First-principles data

PBE0@PBE run on InGaO3 (Cm), +3.6% biaxial strain parallel to (001) finished: calculated electronic band gap = 3.29 eV [measured: unstrained InGaO3 (β-Ga2O3 type, C2/m): band gap = 3.3 eV (approximate)]
PBE+D3(BJ) run on Ti3ReS8 (Pmm2), fixed Mo3ReS8 cell finished: calculated electronic band gap = 0.00 eV
DFT-PBEsol run on PtSSe, 2D slab (remark: doubtful) finished: CBM depth below vacuum = 4.85 eV
PBE+U run on lithium hexafluoromanganate(IV) (P42/mnm) finished: net magnetic moment μ = 0.33 μB per atom
Tersoff (force field) run on 4H-germanium, +0.75% biaxial strain parallel to (0001) (remark: without LO-TO splitting) finished: highest optical phonon frequency at Γ = 328 cm-1 [measured: unstrained Ge (Fd-3m): highest zone-centre phonon = 301 cm⁻¹ (Raman spectroscopy)]
PBEsol+U run on Li2AlInTe4 (I-4) finished: calculated minimum direct band gap = 1.807 eV
DFT-r2SCAN run on LaNbO4 (I41/a), at 5 GPa finished: lattice parameter a = 5.348 Å, c lattice constant = 11.38 Å, calculated density = 6.035 g/cm3, mean distance to the closest neighbouring atom = 1.964 Å, mean distance between the lanthanum site and the 8 closest atoms = 2.471 Å [measured: LaNbO4 (monoclinic, C2/c) at ambient pressure: density = 5.906 g/cm³ (powder, X-ray density, XRD unit cell)]
HSE06@PBE run on Al8P3As5 (Cm), Cm-ordered, unlike-pair fraction 54% finished: calculated electronic band gap = 2.07 eV